An isolated sheet of SnNBr was studied in GGA-PBEsol, where its E$_{vac}$ − E$_{VBM}$ equals 6.35 eV.
Within r²SCAN, WHfSi$_{2}$O$_{8}$ in Imm2 (+2% (001) biaxial strain, out-of-plane dimension fixed) (remark: doubtful) is found to have a strain energy per atom of 12.27 meV atom⁻¹.
ordered Ga$_{0.125}$Al$_{0.875}$P in Pm (ε_[010] = +2%, uniaxial) was studied in LDA, where its m$_{h}$* (harmonic average over directions) equals 0.398 m0.
DyNiAl$_{4}$ in Cmcm was studied in GGA-PBE, where its formation energy from the elements equals -0.55 eV per atom.
Within GGA-PBEsol, ordered TiSi$_{0.75}$Ge$_{0.25}$ in P2/m (pressure: 15 GPa) is found to have a longest Si bond length in the first coordination shell of 2.763 angstrom and a relative change in volume ΔV/V$_{0}$ of -9.192 %.
Ba$_{3}$HfSn$_{2}$O$_{9}$ in P4/mmm was studied in SCAN (remark: doubtful), where its m$_{h}$* (harmonic average over directions) equals 1.513 m0.
SiIn in Fm$\bar{3}$m was studied in PET-OMAD-S (machine-learned potential), where its mean atomic volume equals 21.5 Å^3/atom.
Within GGA-PBEsol, MoNb$_{7}$N$_{8}$ in Pmmm is found to have a calculated density of 8.553 g/cm3, an average nearest-neighbor distance of 2.176 angstrom, a lattice parameter a of 3.093 angstrom, a cell length b of 6.163 angstrom, a c of 8.743 angstrom and a mean bond length between the Mo site and its 6 nearest neighbours of 2.176 angstrom.
Na$_{2}$Hf$_{3}$Cl$_{8}$ in R3m ((11$\bar{2}$0) plane strained biaxially by +3%) was studied in GGA-PBEsol, where its strain energy per atom equals 7.161 meV atom⁻¹ and its mean in-plane normal stress in the tension-positive convention equals 1.807 GPa.
Sc$_{3}$YAl$_{2}$N$_{6}$ in C2/m was studied in GGA-PBEsol, where its mean atomic volume equals 10.9 Å^3/atom.
Within PET-OMat-S (machine-learned potential), ordered Hf$_{0.25}$Zr$_{0.75}$O$_{2}$ in P$\bar{4}$m2 ((001) plane strained biaxially by +1.5%) is found to have a strain energy per atom of 8.479 meV atom⁻¹ and a mean in-plane normal stress in the tension-positive convention of 7.675 GPa.
Within EAM (force field), TiMo in Pm$\bar{3}$m (remark: without LO-TO splitting) is found to have a highest-frequency Γ mode without LO–TO splitting of 247 1/cm.
Within PW91, VBO3 in R-3c (on the lattice of AlBO3) is found to have a magnetic moment per atom of 0.40 μ_B/atom. When unstrained VBO3 (R-3c) is measured, the saturation moment per atom is 0.362 μB (single crystal, static magnetisation).
NiFe in Pm-3m was studied in GGA-PBEsol, where its formation energy from the elements equals 0.11 eV per atom.
Within GGA-PBEsol, an isolated sheet of ordered Hf$_{0.5}$Zr$_{0.5}$Se$_{3}$ (under an in-plane biaxial strain of +1%) (remark: doubtful) is found to have an E$_{vac}$ − E$_{VBM}$ of 5.27 eV.
Within PET-MAD-S 1.6 (machine-learned potential), KLaTiNbO6 in No. 216 ([111] axis strained by +1.6%, remaining dimensions unchanged) is found to have a strain energy per atom of 1.947 meV atom⁻¹ and a uniaxial stress σ (positive in tension) of 3.308 GPa.